Calculated properties

formula; space group; case; theory; result; experiment
antifluorite K2Se; Fm-3m; -; hybrid DFT (HSE06); computed smallest direct band-gap energy E_g,dir 3.20 eV; -
Ag2PdO2; Immm, #71; -; r2SCAN+rVV10; volume 13.3 Å³/atom; volume = 13.56 Å³/atom (diffraction)
Ag2SiSe3; P1, #1; -; r2SCAN+rVV10; "ρ_calc 5.88 g/cc; energy above the lowest-energy combination of other phases 21 meV per atom; cohesive energy (E_coh) 3.52 eV/atom"; -
W2CO2; P-6m2; (10-10) surface; DFT (r2SCAN); E_surf 2.96 J/m^2; -
AcThN2; R-3m; (10-17) surface; DFT (r2SCAN); E_surf 1.00 J/m^2; -
zinc-blende boron phosphide; F-43m, #216; -; r2SCAN+rVV10; "shear modulus 174 GPa; Young's modulus E 390 GPa"; shear modulus = 136 GPa, Young's modulus = 324 GPa
Pt/Ir(111), 300 °C, 10000 Pa; -; -; RPBE; "lowest ΔE for place exchange with the second layer 0.62 eV; activation energy for O + H 0.84 eV; OH + H reaction barrier 0.28 eV"; -
AcAlSi; Imma; -; DFT (r2SCAN); computed bandgap 0.00 eV; -
GaSe doped to 10^18.1 cm⁻³ with cadmium, grown at 900 °C in 10^−2 bar of hydrogen with the anion chemical potential a fraction 1 of the way from the anion-poor to the anion-rich limit, and subsequently annealed at 575 °C; -; -; HSE06 defect energies in mass-action equilibrium; log10 of the free hole concentration p in cm⁻³ 16.45; -
Ba2IrGa (100) surface; Pnma, #62; -; DFT (r2SCAN); E_surf 0.35 J/m^2; -
Pb2CdCl2F4; I4/mmm, #139; -; a hybrid's calculation of manganese's light (HSE06 ΔSCF on r2SCAN+U's structure, scaled to measurement); Mn²⁺ emission energy 2.34 eV; -
Os4B5; P-6m2, #187; -; DFT (r2SCAN); formation enthalpy -0.28 eV/atom; -
ordered Sr0.25Ca0.75O; Cmmm, #65; -; r2SCAN+rVV10; volume 14.5 Å³/atom; -
HfO2: polar orthorhombic HfO2 with 1 N, 1 Zr and 1 H added, and 1 Hf and 1 O removed, structure c3066c; -; -; PBEsol; E_rel (start = 0) 0.03 eV; -
NiV3S6; P-1, #2; -; DFT (r2SCAN); "ρ_calc 4.01 g/cc; energy above the lowest-energy combination of other phases 36 meV per atom; cohesive energy (E_coh) 4.65 eV/atom; electronic DOS g(E_F) 0.42 per eV per atom"; -
tetragonal lanthanum fluoride selenide; -; -; r2SCAN+rVV10; formation enthalpy -3.38 eV/atom; -
Nd4PO4Cl; P-3m1, #164; -; DFT (r2SCAN); "average surface energy γ_avg of the Wulff particle 0.65 J/m^2; Wulff area fraction of the main facet family 65 %; flatness of the equilibrium crystal habit 1.51; elongation of the Wulff shape 1; ECS sphericity 0.83; E_form (5 nm NP) -3.014 eV/atom"; -
ThTe2; P4/nmm; no spin; r2SCAN+rVV10; volume 32.3 Å³/atom; -
Li3TcO5; C2/m; -; r2SCAN+rVV10; formation enthalpy -1.91 eV/atom; -
RbAlMo2O8; P-3; -; DFT (r2SCAN); computed smallest direct band-gap energy E_g,dir 4.52 eV; -
silver iodide (AgI); P6_3/mmc, #194; -; r2SCAN+rVV10; computed smallest direct band-gap energy E_g,dir 1.55 eV; AgI (P63mc): band gap = 2.8 eV
Hf2TiSeS5; R-3m, #166; -; DFT (r2SCAN); formation enthalpy -1.66 eV/atom; -
calcium zirconate (CaZrO3); R-3, #148; (0001)-oriented surface; r2SCAN+rVV10; E_surf 1.15 J/m^2; -
AuZr5N3; P4/mmm; -; DFT (r2SCAN); net magnetic moment μ 0.00 Bohr magnetons per atom; -